Compound, Symmetry, Functional, Incompressibility [GPa], measured
CeAl2, Fd-3m, "PET-OMat, Reuss's bound at 300 K, on a structure that the potential relaxed and DFT didn't", 67, bulk modulus = 69 GPa
α-As2Te3, C2/m, r²SCAN+rVV10, 26, "bulk modulus = 24 GPa (powder, high-pressure X-ray diffraction)"
TbN, Fm-3m, HSE06+D3, 185, bulk modulus = 176 GPa (high-pressure X-ray powder diffraction to 43 GPa)
hcp Hf, P63/mmc, vdW-DF-cx, 115, bulk modulus = 109 GPa
211 MAX phase V2AlC, -, r²SCAN+rVV10, 189, "bulk modulus = 152 GPa (polycrystal, ultrasonic speeds of sound)"
sellaite (MgF2), -, vdW-DF-cx, 93, "bulk modulus = 101.9 GPa (298 K, ultrasonic pulse superposition)"
hexagonal Lu, P63/mmc, r²SCAN+D4, 49, bulk modulus = 47.6 GPa (hcp)
ferroelectric NaNO2, -, PBE0, 26, "bulk modulus = 21.9 GPa (single crystal, diamond-anvil single-crystal XRD)"
uvarovite (Ca3Cr2Si3O12), -, r2SCAN meta-GGA, 162, "bulk modulus = 164.2 GPa (polycrystal, 300 K, X-ray compression)"
rock-salt YS, Fm-3m, RPBE, 88, bulk modulus = 93 GPa
orthorhombic K2SO4, Pnma, rVV10, 37, -
C15 TaV2, -, PBE+D3, 212, bulk modulus = 194 GPa (resonant ultrasound spectroscopy)
strontianite (SrCO3), Pnma, "HSE06+D3, Reuss's bound, as under hydrostatic pressure", 63, "bulk modulus = 58 GPa (strontianite, isothermal, pressure derivative assumed 4, DAC compression)"
delta-AlO(OH), Pmn21, rVV10, 154, "bulk modulus = 152 GPa (powder, static compression)"
paraelectric SbSI, Pnma, "AM05, Reuss's bound, as under hydrostatic pressure", 4, -
cubic Cs2AgBiBr6, -, DFT (PBEsol), 27, bulk modulus = 27.3 GPa
β1-Ni3Si, -, vdW-DF-cx, 230, -
α-BeH2, Ibam, vdW-DF3-opt2, 27, -
zinc-blende GaSb, F-43m, AM05, 50, "bulk modulus = 56 GPa (polycrystal, 298 K)"
rock-salt LaTe, Fm-3m, r²SCAN+D3, 61, bulk modulus = 60.6 GPa
rhombohedral Bi2Se3, -, vdW-DF2, 26, "bulk modulus = 32.9 GPa (powder, equation-of-state fit)"
orthorhombic EuMnO3, Pnma, HSE06 hybrid DFT, 156, "bulk modulus = 170 GPa (orthorhombic perovskite, 300 K, synchrotron powder XRD in diamond anvil cell)"
orthorhombic NdScO3, Pnma, vdW-DF3-opt2, 170, -
tetragonal CeVO4, I41/amd, "revPBE, Reuss's bound, as under hydrostatic pressure", 78, "bulk modulus = 112 GPa (powder, high-pressure XRD)"